Simulation summary

Compound & Symmetry & Case & Method & Calculated energy gap [eV] & expt. \\
\hline
CuIn2AsTe2 & I-4m2 & (100) surface, 6.5 Å film & HSE12 & 0.0 & - \\
Pb3Zn2S2Te3(010) slab & Cm & 8.2 Å film & HISS+SOC & 1.4 & - \\
Cs2NiCl5(100) slab & I4mm & 18.0 Å film & DFT (PBEsol) & 0.5 & - \\
La4PdPSeS & P2/m & - & MS1 & 0.0 & - \\
SnGe(10-10) slab & P63mc & 11.2 Å film, hydrogen-capped & DFT (r2SCAN) & 0.7 & - \\
Nb4Ru & C2/m & (001) surface, 8.5 Å film & HSE03+SOC & 0.0 & - \\
ScPdP(001) slab & Pnma & 3.7 Å film & hybrid DFT (HSE06) & 0.5 & - \\
In3GaP4(100) slab & I-42m & 5.8 Å film & MS-PBEl & 1.2 & In0.75Ga0.25P (P63mc): band gap 1.6 eV (nanostructure, 10 K, photoluminescence assigned to band-to-band emission) \\
ZnIn2Se3S & Cm & - & B1WC & 1.9 & - \\
Pt2Al(100) slab & Pnma & 8.1 Å film & r2SCAN+SOC & 0.0 & - \\
Ru2PtCuAl2(100) slab & Cmmm & 8.3 Å film & hybrid DFT (HSE06) & 0.0 & - \\
Sr3Al2O6 & I4/mmm & - & hybrid DFT (HSE06) & 3.7 & Sr3Al2O6 (Pa-3): band gap 6.3 eV \\
V3Mo2Ru(101) slab & P4/mmm & 11.4 Å film & optB88-vdW & 0.0 & - \\
BaZn2Sb2 & - & (100)-oriented film, about 13 Å thick (on the ordered crystal's own axes) & SOGGA & 0.0 & - \\
TaCoNi & I4mm & - & MVS & 0.0 & - \\
WCr(001) slab & Imma & 4.3 Å film & hybrid DFT (HSE06) & 0.0 & - \\
Cs2TlVSe4 & I-42m & - & HISS & 2.9 & - \\
Cs2PbBr4(100) slab & C2/m & 12.5 Å film & TASK & 4.6 & - \\
AlB2-type YB2 & P6/mmm & (10-11) surface, 6.8 Å film & SG4 & 0.0 & bulk YB2 (P6/mmm): band gap 0 eV (metallic, no gap) \\
SbAlTe3(001) slab & P-1 & 21.5 Å film & hybrid DFT (HSE06) & 0.3 & - \\
Pd3Au3Cu2(100) slab & Immm & 9.8 Å film & HSE12 & 0.0 & - \\
Ni5Ga2Sb & I4/mmm & - & r2SCAN+rVV10 & 0.0 & - \\
Ir2CoAl4(0001) slab & R-3m & 19.9 Å film & DFT (PBEsol) & 0.0 & - \\
RbCrSe2 & R-3m & - & DFT (r2SCAN) & 1.3 & - \\